Computed values

At the PBEsol+D3 level, BeCd₃TeS₃ (R3m) (remark: without LO-TO splitting) shows a highest zone-center phonon of 491 cm⁻¹.
At the PBEsol level, orthorhombic chromium monoboride (+0.75% shear strain between [001] and [010]) (remark: without LO-TO splitting) shows a highest zone-center phonon of 838 cm⁻¹.
At the PBEsol level, rubidium magnesium trichloride (RbMgCl₃) (Pm3̄m) (-0.5% biaxial strain in the (110) plane) (remark: without LO-TO splitting) shows a highest zone-center phonon of 288 cm⁻¹.
According to PBEsol, Zr₂Te₃SeCl₄ (Cm) (+4.5% shear strain between [100] and [010]) (remark: doubtful: it relaxed to a cell whose proportions differ from the given one's by over 8%; without LO-TO splitting) has a highest zone-center phonon of 281 cm⁻¹.
At the PBEsol level, PdPbF6 (R-3) (-2% biaxial strain in the (0001) plane) (remark: without LO-TO splitting) shows a highest zone-center phonon of 550 cm⁻¹.
According to PBEsol, Zr2CuH2 (I4/mmm) (remark: without LO-TO splitting) has a highest zone-center phonon of 1170 cm⁻¹.
At the SevenNet-l3i5 (machine-learned potential) level, monoclinic barium bismuth oxide (C2/m) (-2% biaxial strain in the (001) plane) (remark: without LO-TO splitting) shows a highest zone-center phonon of 481 cm⁻¹. In the lab, unstrained BaBiO3 (breathing-distorted perovskite, C2/m) shows a highest zone-centre phonon of 565 cm⁻¹ (Raman scattering).
According to PBEsol, Zn₂PbO₄ (Fd3̄m) (remark: without LO-TO splitting) has a highest zone-center phonon of 592 cm⁻¹.
At the PBEsol level, Ti₂Ni₃ (C2/m) (remark: without LO-TO splitting) shows a highest zone-center phonon of 299 cm⁻¹.
At the r2SCAN level, TiMn₂Ga (Fm3̄m) (remark: doubtful; without LO-TO splitting) shows a highest zone-center phonon of 246 cm⁻¹.
According to PBEsol, Ca₃CuAl₃Si₂ (P6̄2m) (remark: without LO-TO splitting) has a highest zone-center phonon of 308 cm⁻¹.
According to PBEsol, InGa5Bi6 (P3m1) (at 2 GPa) (remark: doubtful: differences from other cells or methods may come from unequal k-meshes, smearings or other settings; without LO-TO splitting) has a highest zone-center phonon of 187 cm⁻¹.
At the HSE06 level, MgSc₃O (Pm3̄m) (+4.5% shear strain between [110] and [001]) (remark: without LO-TO splitting) shows a highest zone-center phonon of 407 cm⁻¹.
According to optB88-vdW, Lu₂AsBi (R3̄m) (remark: without LO-TO splitting) has a highest zone-center phonon of 168 cm⁻¹.
According to HSE06, Hg2Mg4S3Se3 (P3m1) (remark: without LO-TO splitting) has a highest zone-center phonon of 385 cm⁻¹.
At the PET-OMat-S (machine-learned potential) level, HfIr₂In (P4/mmm) (remark: without LO-TO splitting) shows a highest zone-center phonon of 190 cm⁻¹.